Computed values

With DFT (PBE), we obtain for La3Al2GaO9 [P-3m1] a formation enthalpy of -3.08 eV atom⁻¹.
With DFT (r2SCAN), we obtain for CrMn6SbO12 [C2/m] a maximum atom-resolved spin moment of 3.890 μ_B.
Calculations on Zr3NiSi4 [Pm] with DFT (PBEsol) yield a volume of 16.2 Å3/atom.
Calculations on GaAlPSb [Pmm2] with MACE-MPA-0 (machine-learned potential) yield a Hill-averaged shear modulus GH of 33.34 GPa, a VRH Young's modulus of 85.56 GPa, a Poisson's ratio (Hill) of 0.283, a hardness (Vickers, empirical estimate) of 5.035 GPa, a longitudinal sound velocity vl (polycrystalline) of 5.139 km s⁻¹ and a shear sound speed (polycrystalline) of 2.827 km s⁻¹.
With DFT-LDA, we obtain for copper (Cu) a volume of 10.9 Å3/atom. As measured, Cu (Fm-3m) has a volume of 11.79 Å³/atom (293 K, diffraction).
With hybrid DFT (HSE06), we obtain for SnPbO3 [Amm2] (-3.6% biaxial strain in the (001) plane, other dimensions held) a calculated VBM–CBM gap of 3.79 eV. Experiment gives unstrained SnPbO3 (Fd-3m) a band gap of 2.8 eV (powder, UV-vis diffuse reflectance).
With DFT (PBE), we obtain for Ga6AlInP8 [Pm] (+1.6% uniaxial strain along [010], other dimensions held) a ⟨dNN⟩ of 2.396 Å, a smallest first-neighbour distance of indium of 2.519 Å and a largest In–ligand distance in the first coordination shell of 2.549 Å.
With DFT (PBE), we obtain for Zn5MnSe2Te4 [Cm] a harmonic mean of the directional hole effective masses of 0.232 m_e and a maximum atom-resolved spin moment of 4.221 μ_B.
With PET-OMat-S (machine-learned potential), we obtain for ScTaPd2Ge2 [R3m] a Hill-averaged shear modulus GH of 42.22 GPa, a VRH Young's modulus of 114.3 GPa, an elastic stiffness constant C11 of 201.4 GPa, an elastic stiffness constant C12 of 102.1 GPa, an elastic stiffness constant C13 of 88.72 GPa and an elastic stiffness constant C33 of 211.7 GPa.
With DFT (PBE), we obtain for wurtzite gallium(III) phosphide [P63mc] (+1% biaxial strain in the (0001) plane) a lattice constant a of 3.919 Å, a c-axis lattice parameter of 6.372 Å, a crystallographic density Dx of 3.946 g/cc, a ⟨dNN⟩ of 2.395 Å, a smallest first-neighbour distance of gallium of 2.395 Å and a largest Ga–ligand distance in the first coordination shell of 2.397 Å. In the lab, GaP (P63mc) shows a = 3.842, c = 6.335 Å (nanostructure, synchrotron X-ray diffraction). In the lab, unstrained GaP (F-43m) shows a density of 4.1297 g/cm³ (single crystal, 300 K).
Calculations on cubic SrNbO3 with WC yield a volume of 13.0 Å3/atom. In the lab, SrNbO3 (Pnma) shows a volume of 13.07 Å³/atom (diffraction).
Calculations on Zr3GeO8 [Immm] (+2% uniaxial strain along [010]) with revPBE yield a calculated minimum direct band gap of 2.022 eV.
With DFT (PBE), we obtain for SnC2O6 [C222] a harmonic mean of the directional hole effective masses of 2.383 m_e.
With DFT (PBE), we obtain for LiCu3O8 [Amm2] an average DOS within approximately ±0.4 eV of the Fermi level of 0.677 states/eV per atom.
Calculations on zirconium(IV) chloride (ZrCl4) [P2/c] (-2.4% uniaxial strain along [100]) with PBE+D3(BJ) yield a lattice constant a of 6.173 Å, a lattice parameter b of 7.474 Å, a c-axis lattice parameter of 6.185 Å, a crystallographic density Dx of 2.830 g/cc, a ⟨dNN⟩ of 2.393 Å and a smallest first-neighbour distance of zirconium of 2.325 Å. When ZrCl4 (P2/c) is measured, a = 6.361, b = 7.407, c = 6.256 Å (X-ray diffraction, on the paper's own axes). When unstrained ZrCl4 (monoclinic, P2/c) is measured, the density is 2.803 g/cm³ (288 K).
Calculations on SnSi7 [R3m] (+2% biaxial strain in the (0001) plane) with PET-OMAD-S (machine-learned potential) yield a volume of 22.2 Å3/atom.
With PET-MAD-S 1.6 (machine-learned potential), we obtain for Zn2As3I [C2/c] a formation enthalpy of -0.32 eV atom⁻¹.
With rSCAN, we obtain for zinc-blende SiGe [F-43m] a formation enthalpy of 0.02 eV atom⁻¹.
With DFT (PBE), we obtain for In2NP [R3m] a crystallographic density Dx of 5.428 g/cc, a ⟨dNN⟩ of 2.296 Å, a lattice constant a of 3.877 Å, a c-axis lattice parameter of 19.36 Å and a mean distance between the In site and its first-shell neighbors of 2.344 Å.
With DFT (PBEsol), we obtain for Ge2Si [C2/m] (-0.5% biaxial strain in the (001) plane) a minimum optical phonon frequency ω_min at the Γ point (imaginary modes negative) of 81.33 cm⁻¹.
With HSE06@PBE, we obtain for Al2AsSb [R3m] (+0.5% biaxial strain in the (0001) plane) a calculated minimum direct band gap of 1.045 eV.
Calculations on AlBNAs [P-6m2] (-0.5% biaxial strain in the (0001) plane) with PBE+D3 yield an electron effective mass of 0.24 m_e.
With PET-OMat-S (machine-learned potential), we obtain for HfZrO4 [Pmn21] (at 20 GPa) a volume of 11.7 Å3/atom.
Calculations on Cd6SSe5 [P3m1] with AM05 yield a formation enthalpy of -0.55 eV atom⁻¹.
Calculations on In2AlP2As [Imm2] with DFT (PBEsol) yield a volume of 24.5 Å3/atom.
Calculations on AsScSeTe2 [R3m] with PBE+D2 (remark: doubtful: it includes the strain energy of another functional's geometry) yield a formation enthalpy of -0.70 eV atom⁻¹.
Calculations on Zn2SSe [R3m] with DFT (PBE) yield a calculated VBM–CBM gap of 1.27 eV.
Calculations on antimony sulfide (Sb2S3) [R-3m] (-0.75% biaxial strain in the (0001) plane) with hybrid DFT (HSE06) yield a calculated minimum direct band gap of 0.595 eV. In experiments on unstrained Sb2S3 (Pnma), the smallest direct gap is 1.72 eV (single crystal, optical absorption).
Calculations on SnPt2S3Se3 [P3m1] with rev-vdW-DF2 yield a formation enthalpy of -0.39 eV atom⁻¹.
With PBE+D3(BJ), we obtain for AlBAs2 [P-3m1] a volume of 17.4 Å3/atom.
With DFT (r2SCAN), we obtain for Mg2CdZnO4 [Pm] (+2.25% shear strain between [001] and [010]) a calculated VBM–CBM gap of 1.62 eV.
Calculations on K3TaO8 [I-42m] (+1.5% biaxial strain in the (001) plane) with DFT-LDA yield a harmonic mean of the directional hole effective masses of 3.688 m_e.